{"formula": "Mg8Sc15RhO32", "sg": "R-3m", "xc": "r2SCAN0", "net magnetic moment [μB per atom]": 0.00}
{"formula": "TiTaMo", "sg": "C2/m", "xc": "r2SCAN", "net magnetic moment [μB per atom]": 0.00}
{"formula": "Sr7Cu8ZnO16", "sg": "Fmm2", "xc": "r2SCAN+U", "net magnetic moment [μB per atom]": 0.00}
{"formula": "KLaGeS4", "sg": "P2_1", "xc": "r2SCAN", "net magnetic moment [μB per atom]": 0.00}
{"formula": "Mn5SiB2", "sg": "I4/mcm", "xc": "PBEsol", "net magnetic moment [μB per atom]": 0.81, "experiment": "saturation moment per atom = 0.7664 μB (polycrystal, 5 K, SQUID magnetometry)"}
{"formula": "VNi12Ge3", "sg": "Im-3m", "xc": "r2SCAN", "net magnetic moment [μB per atom]": 0.00}
{"formula": "CaZn4", "sg": "I4/mmm", "xc": "r2SCAN", "net magnetic moment [μB per atom]": 0.00}
{"formula": "MgZrN2", "sg": "P6_3/mmc", "xc": "r2SCAN", "net magnetic moment [μB per atom]": 0.00}
{"formula": "Rh2In3", "sg": "P-3m1", "xc": "r2SCAN", "net magnetic moment [μB per atom]": 0.00}
{"formula": "AgZnInTe3", "sg": "Cm", "xc": "HSE06", "net magnetic moment [μB per atom]": 0.00}
{"formula": "CaMn5I12", "sg": "C2/m", "xc": "r2SCAN+U+rVV10", "remark": "the magnetic order is undecided", "net magnetic moment [μB per atom]": 0.28}
{"formula": "Sr16Sc31InO64", "sg": "Cm", "xc": "r2SCAN", "net magnetic moment [μB per atom]": 0.00}
{"formula": "BaGeTeO6", "sg": "P-6c2", "xc": "r2SCAN+rVV10", "net magnetic moment [μB per atom]": 0.00}
{"formula": "Mg15Zn8SnSe16S8", "sg": "P1", "xc": "r2SCANh", "net magnetic moment [μB per atom]": 0.00}
{"formula": "silicon oxide phosphate", "sg": "R-3", "xc": "HSE06", "net magnetic moment [μB per atom]": 0.00}
{"formula": "IrSiTe", "sg": "Pbca", "xc": "r2SCAN", "net magnetic moment [μB per atom]": 0.00}
{"formula": "BaMg40Zn7N32", "sg": "Imm2", "xc": "r2SCANh", "net magnetic moment [μB per atom]": 0.00}
{"formula": "ZnAlSbTe", "sg": "Pmn2_1", "xc": "HSE06", "net magnetic moment [μB per atom]": 0.00}
{"formula": "Sc3Ni3Al", "sg": "Cmcm", "xc": "r2SCAN", "net magnetic moment [μB per atom]": 0.00}
{"formula": "InSn2I5", "sg": "I4/mcm", "xc": "r2SCAN+rVV10", "net magnetic moment [μB per atom]": 0.00}
{"formula": "Y2PtZn", "sg": "P21/m", "xc": "r2SCAN", "net magnetic moment [μB per atom]": 0.00}
{"formula": "HoNi5Ga7", "sg": "Imm2", "xc": "r2SCAN", "remark": "4f moments left out", "net magnetic moment [μB per atom]": 0.00}
{"formula": "BiScO4", "sg": "P2/c", "xc": "r2SCAN+rVV10", "net magnetic moment [μB per atom]": 0.00}
{"formula": "lanthanum iron borate", "sg": "R32", "xc": "HSE06", "net magnetic moment [μB per atom]": 0.00}